VPtSi (space group Pnma), ISPIN = 1
functional: DFT (r2SCAN)
bulk modulus B0: 215 GPa

Dy2O2S (space group P-3m1)
functional: r2SCAN+rVV10
bulk modulus B0: 136 GPa

Ti3Ru2PdSb3 (space group Imm2)
functional: DFT (r2SCAN)
bulk modulus B0: 147 GPa

VNiP (space group P4/nmm)
functional: DFT (r2SCAN)
bulk modulus B0: 226 GPa

β-MnNi
functional: DFT (r2SCAN)
bulk modulus B0: 152 GPa

perovskite NaZnF3
functional: DFT (r2SCAN)
bulk modulus B0: 79 GPa
experiment: bulk modulus = 64.98 GPa (powder, synchrotron X-ray diffraction in a diamond anvil cell)

NdTi3Sb4 (space group Fmmm)
functional: DFT-PBE
bulk modulus B0: 78 GPa

Tm2Te3 (space group Fddd)
functional: r2SCAN+rVV10
bulk modulus B0: 38 GPa

Mg2HgZnPo4 (space group I-4)
functional: r2SCAN+rVV10
bulk modulus B0: 37 GPa

CsAuAs2 (space group C2/m)
functional: r2SCAN+rVV10
bulk modulus B0: 30 GPa

1T-LiTiS2 (space group P-3m1)
functional: DFT (r2SCAN)
bulk modulus B0: 61 GPa

ZrSiSe (space group P4/nmm)
functional: DFT (r2SCAN)
bulk modulus B0: 73 GPa
experiment: bulk modulus = 80 GPa (tetragonal P4/nmm, 298 K, Birch-Murnaghan fit, B0' = 16, high-pressure synchrotron XRD)